Calculated properties

Cs2PbBr2At2 in I4/mmm, tetragonal, pressurized to 1.5 GPa
functional: DFT-r2SCAN
lowest zone-center optical phonon frequency (negative if imaginary): 21.92 cm⁻¹
mean clamped-ion dielectric constant: 4.141

ordered BiBr2I0.5Cl0.5 in Cm, monoclinic
functional: r2SCAN+D3(BJ)
remark: without LO-TO splitting
highest phonon wavenumber at q = 0 (without LO–TO splitting): 203 cm⁻¹

Cu2ZnIn2Se2S3 in Cm
functional: DFT-r2SCAN
calculated density: 5.070 g cm⁻³
mean nearest-neighbor separation: 2.365 Å
a: 20.64 Å
b lattice parameter: 3.982 Å
length of lattice vector c: 5.597 Å
angle between the a and c axes of the conventional cell: 105.6 °

tetragonal SrTiO3 in I4/mcm, +1% uniaxial strain along [100]
functional: DFT-PBEsol
computed VBM–CBM gap: 1.9 eV
observed: unstrained SrTiO3 (I4/mcm): band gap = 3.2 eV (single crystal, 4.2 K, spectroscopic ellipsometry)